We ran revPBE0 on SnBr2I2 (space group C2/c, no. 15) (1.5 GPa) and found that its calculated bandgap is 3.63 eV.

When ζ-V4C3 is calculated with r²SCAN+rVV10, the calculated bandgap is 0.00 eV.

When marcasite-type RuAs2 (uniaxially strained by +3% along [001]) is calculated with TASK, the calculated bandgap is 0.56 eV. As measured, unstrained RuAs2 (Pnnm) has a band gap of 0.69 eV (powder, temperature-dependent resistivity).

When RbCoSe2 (space group I-4m2, no. 119) is calculated with WC, the calculated bandgap is 0.00 eV.

We ran PBEsol+SOC on PbCrF6 (space group R-3m) and found that its calculated bandgap is 0.00 eV.

When SrAg2PbS4 (space group I-42m, no. 121) is calculated with r²SCAN+SOC, the calculated bandgap is 0.00 eV.

We ran DD-r²SCANH on InGaAl2P4 (space group P-42m, no. 111) (uniaxially strained by +2.4% along [001]) and found that its calculated bandgap is 2.28 eV.

When Cu3Al2 (space group I4/mmm, no. 139) is calculated with DFT (LDA), the calculated bandgap is 0.00 eV. When Cu3Al2 (δ) is measured, the band gap is 0 eV (metallic, no gap).

We ran hybrid DFT (HSE06) on Ba2Al3GaO8 (space group P1, no. 1) and found that its calculated bandgap is 5.64 eV.

We ran GW (G0W0@PBE) on half-Heusler LiMgBi and found that its calculated bandgap is 1.19 eV. When it is measured, the band gap is 0.4 eV (antifluorite type).

We ran DFT (r2SCAN) on Ta2WMoC2 (space group Pm, no. 6) and found that its calculated bandgap is 0.00 eV.

When CsNaPH (space group P3m1, no. 156) is calculated with hybrid DFT (HSE06), the calculated bandgap is 1.84 eV.

When BiInSe3 (space group P2_1/m, no. 11) is calculated with hybrid DFT (HSE06), the calculated bandgap is 1.28 eV. Measurements on BiInSe3 (alloy, R-3m) find a band gap of 0.85 eV (film, optical).

We ran HISS on CaYIr4 (space group F-43m, no. 216) (+3% (001) biaxial strain) and found that its calculated bandgap is 0.00 eV.

We ran hybrid DFT (HSE06) on rock-salt CdS (space group Fm-3m, no. 225) and found that its calculated bandgap is 1.23 eV. In the lab, CdS (phase not stated) shows a band gap of 2.4 eV (bulk macrocrystals).

We ran hybrid DFT (HSE06) on zinc-blende CdTe (space group F-43m, no. 216) (+3% shear deformation between [001] and [110]) and found that its calculated bandgap is 1.42 eV. Experiment gives unstrained CdTe (zinc blende, F-43m) a band gap of 1.5 eV.